According to HSE06, CsBr2F (P4/mmm) has a unit-cell parameter a of 4.326 angstrom, a c-axis lattice parameter of 7.352 angstrom, a crystal density of 3.762 g/cm^3, an avg. NN distance r_NN of 2.560 angstrom and an average bond length from Br to its 2 closest atoms of 2.422 angstrom.
At the HSE06 level, RbZnInAs2 (C2/m) shows a unit-cell parameter a of 13.87 angstrom, a b of 4.314 angstrom, a c-axis lattice parameter of 10.01 angstrom, a crystal density of 4.659 g/cm^3, an avg. NN distance r_NN of 2.766 angstrom and a β angle of the conventional unit cell of 98.44 degrees.
According to r2SCAN, substitutional rubidium on the barium site in TaBiBa2O6 (C2/m) (1 out of 8) has a unit-cell parameter a of 10.47 angstrom, a b of 6.046 angstrom, a c-axis lattice parameter of 6.092 angstrom, a ⟨d_NN⟩ (dopant site, 5-fold coordination) of 3.028 angstrom and a ΔV/V (per-atom volumes) of -0.447 %.
At the r2SCAN level, RhScGe (Pnma) shows a unit-cell parameter a of 6.545 angstrom, a b of 4.128 angstrom, a c-axis lattice parameter of 7.389 angstrom, a crystal density of 7.335 g/cm^3, an avg. NN distance r_NN of 2.601 angstrom and a minimum interatomic distance of 2.476 angstrom. Experiment gives it a = 6.511 Å (Guinier powder X-ray diffraction, on the paper's own axes).
According to r2SCAN, substitutional indium on the cadmium site (site 2 of 3) in Zn2Cd3S5 (Cm) (1 out of 9) has a unit-cell parameter a of 6.931 angstrom, a b of 4.004 angstrom, a c-axis lattice parameter of 16.89 angstrom, a ⟨d_NN⟩ (dopant site, 4-fold coordination) of 2.539 angstrom and a ΔV/V (per-atom volumes) of 1.089 %.
According to r2SCAN, substitutional strontium on the lanthanum site in ZnLa2BaS5 (I4/mcm) (1 out of 8) has a unit-cell parameter a of 8.010 angstrom, a c-axis lattice parameter of 13.69 angstrom, a ⟨d_NN⟩ (dopant site, 8-fold coordination) of 3.076 angstrom and a ΔV/V (per-atom volumes) of 0.166 %.
According to PBEsol, rock-salt aluminium nitride has a unit-cell parameter a of 4.045 angstrom. When it is measured, a = 4.04 Å (rocksalt).
According to r2SCAN, copper iron diselenide (P-42m) has a unit-cell parameter a of 5.530 angstrom and a c-axis lattice parameter of 5.450 angstrom.
According to r2SCAN, substitutional zirconium on the hafnium site in AlHf2Ge4 (P-4m2) (1 out of 8) has a unit-cell parameter a of 3.749 angstrom, a c-axis lattice parameter of 9.298 angstrom, a ⟨d_NN⟩ (dopant site, 10-fold coordination) of 2.890 angstrom and a ΔV/V (per-atom volumes) of 0.234 %.
At the r2SCAN+D3(BJ) level, substitutional sulfur on the tellurium site in hexagonal gallium(II) telluride (P63/mmc) (1 out of 16) shows a unit-cell parameter a of 4.040 angstrom, a ⟨d_NN⟩ (dopant site, 3-fold coordination) of 2.404 angstrom and a ΔV/V (per-atom volumes) of -1.645 %.
According to r2SCAN, AlGa2InP4 (Amm2) has a unit-cell parameter a of 3.932 angstrom, a b of 7.871 angstrom and a c-axis lattice parameter of 22.30 angstrom.
At the PBEsol level, substitutional oxygen on the fluorine site (site 2 of 2) in MnAg2F6 (C2/m) (8.33% O-doped) shows a unit-cell parameter a of 5.461 angstrom, a b of 9.189 angstrom, a c-axis lattice parameter of 4.768 angstrom, a ⟨d_NN⟩ at the dopant site of 1.706 angstrom and a ΔV/V (per-atom volumes) of -2.571 %.
At the r2SCAN level, substitutional antimony on the arsenic site (8-fold site) in Ni2Pd2TiZrHfAs4 (Pm) (1 out of 16) shows a unit-cell parameter a of 6.465 angstrom, a b of 3.841 angstrom, a c-axis lattice parameter of 7.377 angstrom, a ⟨d_NN⟩ (dopant site, 8-fold coordination) of 2.729 angstrom and a ΔV/V (per-atom volumes) of 0.905 %.
According to r2SCAN, substitutional zirconium on the indium site in cubic indium digermanate (1 out of 8) has a unit-cell parameter a of 9.774 angstrom, a ⟨d_NN⟩ (dopant site, 2-fold coordination) of 2.104 angstrom and a ΔV/V (per-atom volumes) of 1.066 %.
According to r2SCAN, Zn2Cd2SSe3 (Amm2) has a unit-cell parameter a of 4.087 angstrom, a b of 8.225 angstrom and a c-axis lattice parameter of 11.79 angstrom.
At the r2SCAN level, Ru substituting for Rh in RhP3 (Im-3) (1 in 8) shows a unit-cell parameter a of 8.023 angstrom, a ⟨d_NN⟩ (dopant site, 6-fold coordination) of 2.334 angstrom and a ΔV/V (per-atom volumes) of -0.121 %.
At the PBEsol level, CoRu4 (R-3m) shows a unit-cell parameter a of 2.640 angstrom, a c-axis lattice parameter of 31.95 angstrom, a crystal density of 11.96 g/cm^3, an avg. NN distance r_NN of 2.593 angstrom and a minimum interatomic distance of 2.561 angstrom.
According to r2SCAN, Al4As3Sb (I-42m) has a unit-cell parameter a of 5.808 angstrom and a c-axis lattice parameter of 11.58 angstrom.
According to r2SCAN, substitutional carbon on the oxygen site in cubic strontium titanium oxide (Pm-3m) (1 out of 24) has a unit-cell parameter a of 3.925 angstrom, a ⟨d_NN⟩ (dopant site, 2-fold coordination) of 2.049 angstrom and a ΔV/V (per-atom volumes) of 1.367 %.
At the r2SCAN level, Pt2Ti (Immm) shows a unit-cell parameter a of 2.838 angstrom, a b of 3.738 angstrom, a c-axis lattice parameter of 8.622 angstrom, a crystal density of 15.91 g/cm^3, an avg. NN distance r_NN of 2.722 angstrom and a minimum interatomic distance of 2.722 angstrom.
At the r2SCAN level, I substituting for Te (site 3 of 6) in a sheet of SnSb3Te6 (1 in 12) shows a unit-cell parameter a of 4.292 angstrom, a b of 7.480 angstrom, a thickness excluding van der Waals radii of 7.590 angstrom, a ⟨d_NN⟩ (dopant site, 6-fold coordination) of 3.310 angstrom and a per-atom area change ΔA/A_0 of 1.281 %.
At the r2SCAN level, SnGe3C2 (P3m1) shows a unit-cell parameter a of 3.611 angstrom, a c-axis lattice parameter of 9.025 angstrom, a crystal density of 5.877 g/cm^3, an avg. NN distance r_NN of 2.051 angstrom and a minimum interatomic distance of 1.976 angstrom.
According to r2SCAN, substitutional tellurium on the tin site in SnHgCu2S4 (I-42m) (1 out of 5) has a unit-cell parameter a of 5.573 angstrom, a c-axis lattice parameter of 11.07 angstrom, a ⟨d_NN⟩ (dopant site, 4-fold coordination) of 2.618 angstrom and a ΔV/V (per-atom volumes) of 0.767 %.
According to PBEsol, TiCu4 (I4/m) has a unit-cell parameter a of 5.776 angstrom, a c-axis lattice parameter of 3.649 angstrom, a crystal density of 8.239 g/cm^3, an avg. NN distance r_NN of 2.567 angstrom and an average bond length from Cu to its 12 closest atoms of 2.581 angstrom. Experimentally, TiCu4 (I4/m) has a = 5.84, c = 3.62 Å (α, D1a, MoNi4 type).
At the r2SCAN level, substitutional calcium on the tin site in kesterite copper zinc tin sulfide (1 out of 4) shows a unit-cell parameter a of 5.417 angstrom, a c-axis lattice parameter of 10.96 angstrom, a ⟨d_NN⟩ (dopant site, 4-fold coordination) of 2.646 angstrom and a ΔV/V (per-atom volumes) of 1.384 %.
At the r2SCAN level, Si substituting for As in Zr3CAs (Cmcm) (1 in 6) shows a unit-cell parameter a of 3.523 angstrom, a b of 11.18 angstrom, a c-axis lattice parameter of 8.777 angstrom, a ⟨d_NN⟩ (dopant site, 8-fold coordination) of 2.821 angstrom and a ΔV/V (per-atom volumes) of -0.043 %.
At the HSE06+D3 level, SnCd2Br6 (C2/m) shows a unit-cell parameter a of 17.49 angstrom, a b of 4.112 angstrom, a c-axis lattice parameter of 8.152 angstrom, a crystal density of 4.741 g/cm^3, an avg. NN distance r_NN of 2.811 angstrom and a β angle of the conventional unit cell of 100.5 degrees.
According to r2SCAN, Ge2C (I41/amd) has a unit-cell parameter a of 3.480 angstrom and a c-axis lattice parameter of 15.07 angstrom.
At the r2SCAN level, substitutional tin on the gallium site (site 1 of 4) in Ga6PAs5 (Pmm2) (1 out of 24) shows a unit-cell parameter a of 3.994 angstrom, a b of 12.07 angstrom, a c-axis lattice parameter of 5.654 angstrom, a ⟨d_NN⟩ (dopant site, 4-fold coordination) of 2.611 angstrom and a ΔV/V (per-atom volumes) of 1.813 %.
At the r2SCAN level, substitutional iron on the aluminum site in AlCa3O (Pm-3m) (25% Fe-doped) shows a unit-cell parameter a of 4.823 angstrom, a ⟨d_NN⟩ (dopant site, 12-fold coordination) of 3.434 angstrom and a ΔV/V (per-atom volumes) of -0.040 %.
At the r2SCAN level, AgPd2V (P4/mmm) shows a unit-cell parameter a of 2.781 angstrom, a c-axis lattice parameter of 7.747 angstrom, a crystal density of 10.30 g/cm^3, an avg. NN distance r_NN of 2.675 angstrom and a minimum interatomic distance of 2.640 angstrom.
At the r2SCAN level, Zn substituting for Ni (4-fold site) in AuNi5Te8 (I-4m2) (1 in 10) shows a unit-cell parameter a of 7.730 angstrom, a c-axis lattice parameter of 10.97 angstrom, a ⟨d_NN⟩ (dopant site, 4-fold coordination) of 2.660 angstrom and a ΔV/V (per-atom volumes) of 2.393 %.